PBEsol run on Li3Ga2 (R-3m) finished: a = 4.306 Å, cell length c = 13.68 Å, volumetric mass density = 3.634 g/cm3, mean nearest-neighbor separation = 2.638 Å; vs experiment: a = 4.367, c = 13.896 Å (Al2Li3 type)
PBEsol run on SiSe2 (P3221, No. 154) finished: average volume per atom = 24.7 Å3/atom; vs experiment: SiSe2 (Ibam): volume = 28.28 Å³/atom (diffraction)
PBE run on In2PSb (P3m1, No. 156) finished: ΔEf = -0.11 eV atom⁻¹
PBE run on zinc cadmium oxide (Zn3CdO4) (Pm-3m, No. 221) finished: bulk modulus K = 153 GPa
revTPSS run on AuIn2 (Fm-3m) finished: ΔEf = -0.18 eV atom⁻¹; vs experiment: formation enthalpy = -18 kcal/mol (298.15 K)
PBEsol run on WMoC (P3m1) (remark: without LO-TO splitting) finished: maximum zone-center phonon frequency (no LO-TO splitting) = 636 cm-1
r2SCAN run on D019 Ti3Sn (P63/mmc) finished: average volume per atom = 17.8 Å3/atom
r2SCAN run on Hf2TaC3 (P-3m1) finished: average volume per atom = 12.0 Å3/atom
revPBE run on wurtzite SiC, under biaxial strain of +3% in the (0001) plane finished: theoretical band gap Eg = 2.60 eV; vs experiment: unstrained SiC (2H, P63mc): band gap = 3.3 eV (indirect)
LDA run on K (Im-3m), at 2 GPa finished: density of states N(E) averaged over approximately EF ± 0.2 eV = 0.689 states/eV per atom, Fermi-surface average of vF = 8.039 10⁵ m/s, intraband plasma frequency ωp (isotropic average) = 4.647 eV, direction-averaged ρλ = 17.98 10⁻¹⁶ Ω m²; vs experiment: K (bcc, Im-3m) at ambient pressure: plasma energy = 3.72 eV (optical)
SCAN run on B1 NaBr, under biaxial strain of -0.5% in the (110) plane finished: average volume per atom = 25.9 Å3/atom; vs experiment: unstrained NaBr (Fm-3m): volume = 26.65 Å³/atom (305 K, diffraction)
PBE0@PBE run on indium aluminum phosphide (In2AlP3) (I-4m2, No. 119) finished: theoretical Eg (direct) = 2.803 eV
HSE06@PBE run on lithium fluoride (LiF) (Fm-3m, No. 225), +1.5% strain applied along the [001] axis finished: theoretical band gap Eg = 11.31 eV; vs experiment: unstrained LiF (rock salt, Fm-3m): band gap = 13.7 eV (mostly low-temperature values)
PBE run on antiperovskite Sr3NSb (Pm-3m) finished: ΔEf = -0.93 eV atom⁻¹
GW (G₀W₀@PBE) run on BN (P-6m2), -3% biaxial strain in the (0001) plane, other dimensions held finished: theoretical Eg (direct) = 6.458 eV; vs experiment: BN (hexagonal (h-BN), P63/mmc): smallest direct gap = 6.45 eV (film, doped, 300 K, photocurrent excitation spectroscopy)
PBE run on B1 ScN finished: average volume per atom = 11.5 Å3/atom; vs experiment: volume = 10.94 Å³/atom (diffraction)
r2SCAN run on OsB2 (P63/mmc) finished: theoretical band gap Eg = 0.00 eV; vs experiment: OsB2 (Pmmn): band gap = 0 eV (a metal, no gap)
PBEsol on HSE06 bands+SOC run on Al2PAs (P3m1, No. 156), under biaxial strain of +2.4% in the (0001) plane finished: direction-averaged μe at room temperature = 339.5 cm2/V·s, 300 K electron mobility averaged within the strain plane = 449.5 cm2/V·s, out-of-plane component of the electron mobility μn under in-plane strain (300 K) = 119.6 cm2/V·s, one-third of the trace of the hole mobility tensor at room temperature = 134.5 cm2/V·s, 300 K average hole mobility in the plane of the applied strain = 133.7 cm2/V·s, component of the hole mobility tensor normal to the strained plane at room temperature = 136.3 cm2/V·s
PBEsol run on rutile-type IrO2, under biaxial strain of +2.4% in the (001) plane finished: bulk resistivity × MFP, c direction = 16.66 10⁻¹⁶ Ω m², E(ε) − E(0) = 16.86 meV per atom, average in-plane stress (σxx + σyy)/2 (tensile > 0) = 10.16 GPa
PBEsol run on β-PbO2 (P42/mnm, No. 136) finished: average volume per atom = 14.1 Å3/atom; vs experiment: volume = 13.87 Å³/atom (diffraction)
PBE run on NiRhAl2 intermetallic (P4/mmm, No. 123) finished: ΔEf = -0.81 eV atom⁻¹
PBE run on wurtzite ZnO, under biaxial strain of +1.6% in the (0001) plane finished: theoretical Eg (direct) = 0.829 eV; vs experiment: unstrained ZnO (P63mc): band gap = 3.37 eV (300 K)
PBEsol run on InGaN2 (R3m), on the lattice of InAlN2 finished: electron effective mass m* = 0.05 m0
PBEsol run on BaIn4 intermetallic (I4/mmm, No. 139) finished: density of states N(E) averaged over approximately EF ± 0.2 eV = 0.260 states/eV per atom, intraband plasma frequency ωp (isotropic average) = 3.681 eV, basal-plane Drude plasma energy ħω_p = 4.103 eV, unscreened plasma frequency along c = 2.642 eV, direction-averaged ρλ = 33.03 10⁻¹⁶ Ω m², resistivity–mean free path product in the basal plane = 27.81 10⁻¹⁶ Ω m²